Calculated properties

| formula | symmetry | case | theory | result | expt. |
|---|---|---|---|---|---|
| chromium thiophosphate | C2/m | ferromagnetic | HSE06 | computed bandgap 2.02 eV | CrPS4 (C2/m): optical gap 1.4 eV (optical absorption edge) |
| L12 LaPb3 | Pm-3m | -1% biaxial strain in the (001) plane | LDA | density of electronic states g(E) within roughly 0.2 eV on either side of the Fermi level 0.652 states/eV per atom; strain energy 1.159 meV/atom; average in-plane stress (tensile positive) -0.599 GPa | - |